First-principles data

KBeAs [P63/mmc] (start: r²SCAN) was studied in GW (G0W0 from r²SCAN), where its calculated band gap equals 2.20 eV. trigonal CuBeAlSi$_2$S$_7$ [P3$_1$] was studied in HSE06, where its calculated band gap equals 2.93 eV. Within r2SCAN, monoclinic PbHg$_4$Zn$_4$Sn$_3$O$_{16}$ [P2] is found to have a calculated band gap of 0.44 eV. Ca2PbTiO6 [P21/c] was studied in an optimally tuned hybrid with spin-orbit coupling, where its calculated band gap equals 3.60 eV. Sc3P [Cmcm] was studied in PBEsol, where its calculated band gap equals 0.00 eV. alpha-Al2O3 [R-3c] was studied in HSE06, where its calculated band gap equals 8.10 eV. In experiments on it, the band gap is 8.8 eV (α, direct). Within vdW-DF-cx, Mg2HfN2 [P-3m1] is found to have a calculated band gap of 0.00 eV. Within r2SCAN, hexagonal VW$_3$C$_4$ [P6$_3$/mmc] is found to have a calculated band gap of 0.00 eV. tetragonal BeGa$_2$SiAs$_4$ [I$\bar{4}$] was studied in an optimally tuned hybrid with spin-orbit coupling, where its calculated band gap equals 1.65 eV. tetragonal BeGa$_2$SnP$_4$ [I$\bar{4}$2m] was studied in G0W0 with spin-orbit coupling, where its calculated band gap equals 2.04 eV. tetragonal La$_2$ScAlO$_6$ [I4/m] was studied in evGW0, where its calculated band gap equals 5.69 eV. tetragonal SrCdSbF [P4/nmm] was studied in HSE06, where its calculated band gap equals 1.38 eV. tetragonal Hf$_2$SnO$_6$ [P4$_2$/mnm] was studied in DD-r²SCANH with spin-orbit coupling, where its calculated band gap equals 5.74 eV. Within r2SCAN, beta-W-type Nb$_3$In is found to have a calculated band gap of 0.00 eV. As measured, Nb3In (Pm-3n) has a band gap of 0 eV (a metal, no gap). Within PBEsol, Ti2Co [I4/mcm] is found to have a calculated band gap of 0.00 eV. Measurements on Ti2Co (Fd-3m) find a band gap of 0 eV (a metal, no gap). trigonal TlInTeO$_6$ [P321] was studied in HSE06, where its calculated band gap equals 2.03 eV. Within DD-r²SCANH with spin-orbit coupling, tetragonal Mg$_6$Zn$_2$TeSe$_2$S$_5$ [P$\bar{4}$m2] is found to have a calculated band gap of 3.11 eV. monoclinic Tl$_2$Ge$_2$O$_7$ [P2$_1$/c] was studied in HSEsol, where its calculated band gap equals 2.16 eV. Within r2SCAN, cubic ScHfOsAl [F$\bar{4}$3m] is found to have a calculated band gap of 0.00 eV. monoclinic Ca$_2$HfSnO$_6$ [P2$_1$/c] was studied in HSE06, where its calculated band gap equals 6.12 eV. Within GW (G0W0 from r²SCAN), tetragonal calcium tetrafluoroborate (Ca(BF$_4$)$_2$) [P4/nnc] is found to have a calculated band gap of 13.67 eV. hexagonal NaSi$_2$N$_3$ [P6$_1$] was studied in r2SCAN, where its calculated band gap equals 4.05 eV. Within PBEsol, Er2Ir6B [Fm-3m] (remark: 4f levels left out) is found to have a calculated band gap of 0.00 eV. Within r2SCAN, hexagonal tungsten monocarbide is found to have a calculated band gap of 0.00 eV. In experiments on it, the band gap is 0 eV (a metal, no gap).